First-principles data

Task: estimate the GGA-PBE result for face-centered cubic gold.
Answer: second-order elastic constant C44 26.58 GPa, νH 0.436, polycrystalline longitudinal elastic wave velocity vl 3.010 km/s, transverse acoustic velocity vT in polycrystalline form 1.011 km/s and Debye temperature (elastic) 130.8 K
As measured, it has a C44 of 42 GPa (cubic, single crystal, 296.5 K), a Poisson's ratio of 0.42 (fcc, as drawn), a longitudinal speed of sound of 3.24 km/s (polycrystal, 295 K), a transverse speed of sound of 1.2 km/s (polycrystal, 295 K) and a Debye temperature of 170 K (fcc, 298 K).

Task: estimate the PET-OMat-S+D3(BJ) (machine-learned potential) result for GeSSe (space group P3m1).
Answer: second-order elastic constant C44 8.15 GPa

Q: What does SevenNet-l3i5 (machine-learned potential) give for ZrZnP (space group P-62m)?
A: The second-order elastic constant C44 is 28.08 GPa, the νH is 0.405, the polycrystalline longitudinal elastic wave velocity vl is 5.046 km/s, the transverse acoustic velocity vT in polycrystalline form is 2.014 km/s and the Debye temperature (elastic) is 266.8 K.

Task: estimate the PET-MAD-S 1.6 (machine-learned potential) result for BaCd2CTe (space group P3m1).
Answer: second-order elastic constant C44 30.85 GPa, νH 0.279, polycrystalline longitudinal elastic wave velocity vl 3.647 km/s, transverse acoustic velocity vT in polycrystalline form 2.018 km/s and Debye temperature (elastic) 226.1 K

Q: What does PET-OMat-S (machine-learned potential) give for MnCoNi (space group P3m1)?
A: The second-order elastic constant C44 is 90.24 GPa, the νH is 0.114, the polycrystalline longitudinal elastic wave velocity vl is 5.160 km/s, the transverse acoustic velocity vT in polycrystalline form is 3.407 km/s and the Debye temperature (elastic) is 504.7 K.

Q: What does r2SCAN meta-GGA give for cuprite (red copper oxide)?
A: The second-order elastic constant C44 is 6.95 GPa, the νH is 0.468, the polycrystalline longitudinal elastic wave velocity vl is 4.792 km/s, the transverse acoustic velocity vT in polycrystalline form is 1.184 km/s and the Debye temperature (elastic) is 171.9 K.
Experimentally, it has a C44 of 13.6 GPa (cuprite, 293 K), a Poisson's ratio of 0.454 (single crystal, ultrasonic), a longitudinal speed of sound of 4.5 km/s (single crystal) and a Debye temperature of 188 K.

Task: estimate the Stillinger-Weber (force field) result for Cd2ZnSe3 (space group P3m1).
Answer: second-order elastic constant C44 25.23 GPa, νH 0.279, polycrystalline longitudinal elastic wave velocity vl 4.173 km/s, transverse acoustic velocity vT in polycrystalline form 2.312 km/s and Debye temperature (elastic) 259.2 K

Task: estimate the rigid-ion Morse (force field) result for zinc tin trioxide (space group R32).
Answer: second-order elastic constant C44 74.55 GPa, νH 0.296, polycrystalline longitudinal elastic wave velocity vl 6.141 km/s, transverse acoustic velocity vT in polycrystalline form 3.307 km/s and Debye temperature (elastic) 492.1 K

Task: estimate the PET-OMat-S (machine-learned potential) result for ordered Ta0.5Nb0.5C (space group P-6m2).
Answer: second-order elastic constant C44 180.0 GPa

Q: What does PET-OMat-S (machine-learned potential) give for Li2Cr3SeO8 (space group R-3m)?
A: The second-order elastic constant C44 is 67.99 GPa, the νH is 0.255, the polycrystalline longitudinal elastic wave velocity vl is 7.100 km/s, the transverse acoustic velocity vT in polycrystalline form is 4.069 km/s and the Debye temperature (elastic) is 608.5 K.

Task: estimate the GGA-PBEsol result for PtCu3 (space group Pm-3m).
Answer: second-order elastic constant C44 97.46 GPa, νH 0.353, polycrystalline longitudinal elastic wave velocity vl 4.685 km/s, transverse acoustic velocity vT in polycrystalline form 2.233 km/s and Debye temperature (elastic) 323.6 K

Task: estimate the PET-OMat-S (machine-learned potential) result for Nb4ZrN5 (space group R-3m).
Answer: second-order elastic constant C44 152.5 GPa, νH 0.353, polycrystalline longitudinal elastic wave velocity vl 6.934 km/s, transverse acoustic velocity vT in polycrystalline form 3.301 km/s and Debye temperature (elastic) 493.3 K

Task: estimate the SevenNet-l3i5 (machine-learned potential) result for La2YAl3O9 (space group P-3m1).
Answer: second-order elastic constant C44 66.53 GPa, νH 0.289, polycrystalline longitudinal elastic wave velocity vl 7.349 km/s, transverse acoustic velocity vT in polycrystalline form 4.001 km/s and Debye temperature (elastic) 600.8 K

Task: estimate the EAM (force field) result for Fe2PtNi (space group I4/mmm).
Answer: second-order elastic constant C44 88.74 GPa, νH 0.380, polycrystalline longitudinal elastic wave velocity vl 4.260 km/s, transverse acoustic velocity vT in polycrystalline form 1.873 km/s and Debye temperature (elastic) 276.7 K

Task: estimate the GGA-PBE result for rocksalt hafnium(III) nitride (space group Fm-3m).
Answer: second-order elastic constant C44 126.6 GPa, νH 0.249, polycrystalline longitudinal elastic wave velocity vl 5.943 km/s, transverse acoustic velocity vT in polycrystalline form 3.435 km/s and Debye temperature (elastic) 501.8 K
Experiment gives HfN (Fm-3m) a C44 of 150 GPa (rock salt), a Poisson's ratio of 0.25 (cubic) and a Debye temperature of 421 K (calorimetric).

Task: estimate the rigid-ion Morse (force field) result for MgCo2O3 (space group P3m1).
Answer: second-order elastic constant C44 39.98 GPa